PET-MAD-S 1.6 (machine-learned potential) run on alpha-quartz SiO2 (P3221), +2% uniaxial strain along [0001] finished: cell volume per atom = 12.8 Å³/atom; vs experimental value: unstrained SiO2 (P3121): volume = 12.56 Å³/atom (diffraction)
PBE run on Pt3NiSi4 (Pm), -1% biaxial strain in the (001) plane finished: cell volume per atom = 14.5 Å³/atom
PBE run on SnSi3O8 (#42), under 2 GPa finished: cell volume per atom = 20.1 Å³/atom
PBEsol run on In2Cu (Fm-3m), at 20 GPa, started as Fm-3m finished: cell volume per atom = 17.1 Å³/atom
LAK run on SrTiO3 (P4mm), at 15 GPa finished: cell volume per atom = 11.4 Å³/atom; vs experimental value: SrTiO3 (Pm-3m) at ambient pressure: volume = 11.91 Å³/atom (diffraction)
LDA run on 6H-CdI2 (#164) finished: cell volume per atom = 32.2 Å³/atom; vs experimental value: CdI2 (P3m1): volume = 35.47 Å³/atom (diffraction)
PBE run on Fe7Co (#229) finished: cell volume per atom = 11.6 Å³/atom
PBE run on HfVWN3 (#156), under 4.5 GPa (remark: doubtful: the cell's symmetry or starting geometry may have kept it from a lower structure) finished: cell volume per atom = 10.1 Å³/atom
LDA run on TaMoS2Te2 (P-6m2), -1.6% uniaxial strain along [0001] finished: cell volume per atom = 20.0 Å³/atom
PBEsol run on BaSrHf2O6 (Imm2), at 10 GPa finished: cell volume per atom = 13.2 Å³/atom
PBE+D3(BJ) run on AsGaSe2Te (R3m) finished: cell volume per atom = 23.6 Å³/atom
PBEsol run on YNbO4 (#119) finished: cell volume per atom = 14.5 Å³/atom; vs experimental value: YNbO4 (C2/c): volume = 12.22 Å³/atom (diffraction)
PET-OMAD-S (machine-learned potential) run on SiGe (#156) finished: cell volume per atom = 21.2 Å³/atom
MACE-MPA-0 (machine-learned potential) run on Al8As7Sb (Pm), -1.2% uniaxial strain along [010] finished: cell volume per atom = 24.0 Å³/atom
SevenNet-l3i5 (machine-learned potential) run on WSiC2 (#6), +0.5% [010] uniaxial strain finished: cell volume per atom = 11.7 Å³/atom
r2SCAN run on vacancy-ordered double perovskite Cs2SnCl6 (#225) finished: cell volume per atom = 31.8 Å³/atom; vs experimental value: volume = 30.78 Å³/atom (diffraction)
EAM (force field) run on AgCuAl3 (#160) finished: cell volume per atom = 15.8 Å³/atom
PET-OMat-S (machine-learned potential) run on TiWZn6 (#123), +3% equibiaxial strain in (001) finished: cell volume per atom = 15.1 Å³/atom
PBE+D3(BJ) run on alpha-SnO, relaxed from Cmce finished: cell volume per atom = 17.5 Å³/atom; vs experimental value: volume = 17.46 Å³/atom (diffraction)
PBE run on TiSi2O6 (#15) finished: cell volume per atom = 12.1 Å³/atom
PBEsol run on Hf3NbO8 (Pm-3m) finished: cell volume per atom = 10.5 Å³/atom
SevenNet-0 (machine-learned potential) run on SrCa (#123) finished: cell volume per atom = 48.3 Å³/atom
WC run on Ni2Ge (#194), +1% equibiaxial strain in (0001) finished: cell volume per atom = 11.7 Å³/atom
PBEsol run on GeSi3O8 (#81), +2% [100] uniaxial strain finished: cell volume per atom = 15.6 Å³/atom
PBEsol run on Au4CuAgSn6 (P3m1), +0.5% uniaxial strain along [0001] finished: cell volume per atom = 21.8 Å³/atom
GFN1-xTB (tight binding) run on SnSi7 (I-42m) finished: cell volume per atom = 22.9 Å³/atom
PBEsol run on HfVSiGe (Pmm2), +3.6% biaxial strain in the (001) plane finished: cell volume per atom = 16.3 Å³/atom
PET-MAD-S 1.6 (machine-learned potential) run on Nb2Ti6Si7Ge (#47), under 2 GPa finished: cell volume per atom = 14.7 Å³/atom
PBEsol run on cubic SrCl2 finished: cell volume per atom = 27.6 Å³/atom; vs experimental value: volume = 28.30 Å³/atom (diffraction)
PBE+U run on CuGaOTe (#156), under 3 GPa finished: cell volume per atom = 18.3 Å³/atom
MACE-MPA-0 (machine-learned potential) run on V3Mn3Ga2N2 (#115), -1.5% equibiaxial strain in (110) finished: cell volume per atom = 11.7 Å³/atom
PBEsol run on Zn3As2S2Cl8 (C2/m), at 1 GPa finished: cell volume per atom = 21.7 Å³/atom